DFT-HSE06 predicts that Hf<sub>3</sub>Pd<sub>5</sub> (space group P4/mmm) has an average DOS within approximately ±0.2 eV of the Fermi level of 0.358 states/eV per atom.

DFT-HSE06 gives a neutral Ta-on-Nb antisite in Ti5Ta2Nb (space group Fmm2) (32-atom cell, from the pure elements) (remark: doubtful: it includes the strain energy of another functional's geometry) a formation energy of -0.04 eV.

In experiments on PuSb (Fm-3m), the volume is 30.39 Å³/atom (diffraction). BEEF-vdW gives rock-salt PuSb a cell volume per atom of 31.8 Å³/atom.

DFT-r2SCAN predicts that FeCo<sub>6</sub>Ga<sub>5</sub> (space group Cmmm) has a magnetization M of 0.59 Bohr magnetons per atom.

DFT-HSE06 gives a V<sub>Al</sub> (q = 0) center (site 2 of 4) in GaAl<sub>2</sub>N<sub>2</sub>P (space group P1) (cell size N<sub>atoms</sub> = 24) a calculated widest DOS gap near the Fermi level E<sub>F</sub> of 0.303 eV and a calculated HOMO-LUMO energy gap ΔE<sub>HL</sub> of 0.000 eV.

DFT-r2SCAN predicts that LiMgInO3 (space group Imm2) has an effective mass of electrons of 0.33 m_0.

r2SCAN+rVV10 predicts that a V<sub>Co</sub> (q = 0) center (site 2 of 2) in Co<sub>3</sub>C<sub>2</sub>Se<sub>2</sub>O<sub>10</sub> (space group C2/m) (cell size N<sub>atoms</sub> = 34) (remark: doubtful: the moment doesn't fit the electron count, so bands are partly filled on this k-mesh) has a total spin magnetic moment of the cell of 16.5 μB and a maximum spin magnetic moment on a single atom of 2.922 μB.

MACE-MPA-0 (machine-learned potential) predicts that NiSbTe (space group P2<sub>1</sub>3) has a v<sub>L</sub> (polycrystal) of 4.047 km s⁻¹, a transverse acoustic velocity v<sub>T</sub> in polycrystalline form of 2.294 km s⁻¹ and a Debye temperature Θ<sub>D</sub> from the average sound velocity of 273.8 K.

DFT-r2SCAN gives cubic ZrC an average DOS within approximately ±0.4 eV of the Fermi level of 0.135 states/eV per atom.

DFT-PBEsol gives Fe<sub>2</sub>Rh<sub>4</sub>Pt<sub>3</sub> (space group C2/m) (remark: not the ground state) an average DOS within approximately ±0.4 eV of the Fermi level of 1.238 states/eV per atom, a spin polarization near the Fermi level of 4.65 % and a maximum spin magnetic moment on a single atom of 2.943 μB.

DFT-r2SCAN gives a V<sub>Zr</sub> (q = 0) center in ZrTa<sub>3</sub>Al<sub>2</sub>C<sub>2</sub> (space group P3m1) (cell size N<sub>atoms</sub> = 32) an avg. 1NN radial relaxation around the defect (+ outward, − inward) of 0.052 Å and a maximum host-atom displacement of 0.064 Å.

rVV10 gives a Se<sub>S</sub> (q = 0) center (next to 2 Mo and 1 Nb) in NbMoS<sub>2</sub>Se<sub>2</sub> (space group P-1) (24-atom supercell, referenced to the pure elements) (remark: doubtful: it relaxed to a cell whose proportions differ from the given one's by over 8%) a formation energy of 0.55 eV.

DFT-r2SCAN gives the (001) surface plane of CrAl (space group P4/nmm) (film thickness 11.6 Å) a mean nearest-neighbor separation of 2.491 Å, a height difference between the highest and lowest nuclei in the film of 9.865 Å and a shortest interatomic distance of 2.446 Å.

DFT-r2SCAN predicts that Ca3Mg3Ni4O12 (space group Cmmm) has a mean nearest-neighbour distance of Mg of 2.054 Å.

HSEsol gives the (10-10) surface plane of TiNb<sub>2</sub>Ru<sub>3</sub> (space group P-3m1) (film thickness 11.4 Å) a workfunction of 3.90 eV.

DFT-r2SCAN predicts that a V<sub>Ti</sub> (q = 0) center (site 2 of 2) in Hf<sub>3</sub>Zr<sub>3</sub>Ti<sub>2</sub>N<sub>8</sub> (space group Cm) (cell size N<sub>atoms</sub> = 48) has an avg. 1NN radial relaxation around the defect (+ outward, − inward) of 0.127 Å and a maximum host-atom displacement of 0.137 Å.

TASK predicts that a N<sub>S</sub> center in SrTlSCl (space group R3m) (1/7 substitution) (remark: doubtful: differences from other cells or methods may come from unequal k-meshes, smearings or other settings) has a maximum spin magnetic moment on a single atom of 0.633 μB.

DFT-PBEsol gives a V<sub>In</sub> (q = 0) center in In<sub>2</sub>PbMnCl<sub>6</sub> (space group R-3) (30-atom supercell, referenced to the pure elements) a formation energy of 1.03 eV.

DFT (LDA) predicts that the (11-20) surface plane of RbGaPH (space group P3m1) (film thickness 7.9 Å) has an ionisation energy of 3.69 eV.

DFT-PBEsol gives Hf<sub>5</sub>ZrCO<sub>2</sub> (space group Cm) a cell volume per atom of 15.3 Å³/atom.

DFT-r2SCAN gives TaNbRu4Co2 (space group P4/mmm) an average DOS within approximately ±0.4 eV of the Fermi level of 1.004 states/eV per atom.

DFT-PBEsol predicts that a Ga<sub>Ge</sub> center (3-fold site) in Co<sub>2</sub>Hf<sub>3</sub>Ge<sub>4</sub> (space group C2/m) (1/16 substitution) (remark: doubtful: the cells may be in different spin or electronic states, so their differences needn't come from the stated change) has a substitution energy of 0.22 eV.

DFT-PBEsol predicts that Fe substituting for Ge in Hf3Ge2 (space group P4/mbm) (1 in 12) has a substitution energy of 1.92 eV.

SOGGA predicts that the (101) surface plane of NbAu<sub>2</sub>Zn<sub>3</sub> (space group P4/mmm) (film thickness 5.5 Å) (remark: doubtful: it includes the strain energy of another functional's geometry) has a surface energy σ of 1.57 J/m².

DFT-r2SCAN gives a V<sub>Rh</sub> (q = 0) center in cubic CuRh<sub>2</sub>O<sub>4</sub> (cell size N<sub>atoms</sub> = 28) an average DOS within approximately ±0.4 eV of the Fermi level of 0.654 states/eV per atom, a spin polarization near the Fermi level of -30.72 %, a total spin magnetic moment of the cell of 4.99 μB and a maximum spin magnetic moment on a single atom of 0.428 μB.

rVV10 gives the (11-20) surface plane of LiSnS<sub>2</sub> (space group R-3m) (film thickness 9.4 Å) (remark: doubtful: it includes the strain energy of another functional's geometry) a surface energy σ of 0.39 J/m².

DFT-r2SCAN gives Nb substituting for Ta (site 1 of 4) in Ti3Ta4SiC4 (space group P3m1) (1 in 16) a unit-cell edge length a of 3.084 Å, a c-axis lattice parameter of 18.76 Å, a mean distance between the dopant and its 12 nearest neighbours of 3.048 Å and a relative variation of the volume per atom of 0.053 %.

Stillinger-Weber (force field) gives the (100) surface plane of ordered Cd<sub>0.5</sub>Zn<sub>0.5</sub>S (space group P-4m2) (film thickness 5.9 Å) a surface energy σ of 1.03 J/m².

MACE-MPA-0 (machine-learned potential) predicts that a V<sub>Sc</sub> (q = 0) center in Sc<sub>3</sub>Zr<sub>5</sub>N<sub>8</sub> (space group R-3m) (32-atom supercell, referenced to the pure elements) has a formation energy of 4.08 eV.

DFT-HSE06 gives Ba<sub>2</sub>Ta<sub>2</sub>O<sub>7</sub> (space group C2/m) a calculated widest DOS gap near the Fermi level E<sub>F</sub> of 5.727 eV and a calculated HOMO-LUMO energy gap ΔE<sub>HL</sub> of 5.727 eV.

r2SCAN+D3(BJ) predicts that a sheet of TaMoTe4 (space group Pmn21) (2 layers) has a mean nearest-neighbor separation of 2.760 Å, a thickness t measured between outermost atomic centres of 10.97 Å and an average interlayer distance d of 6.821 Å.

optB86b-vdW gives Sr2PbB3P3O15 (space group C2) (remark: doubtful: it includes the strain energy of another functional's geometry) a mixing energy relative to PbBPO<sub>5</sub> and SrBPO<sub>5</sub> in the P3221 structure of -0.105 meV per atom.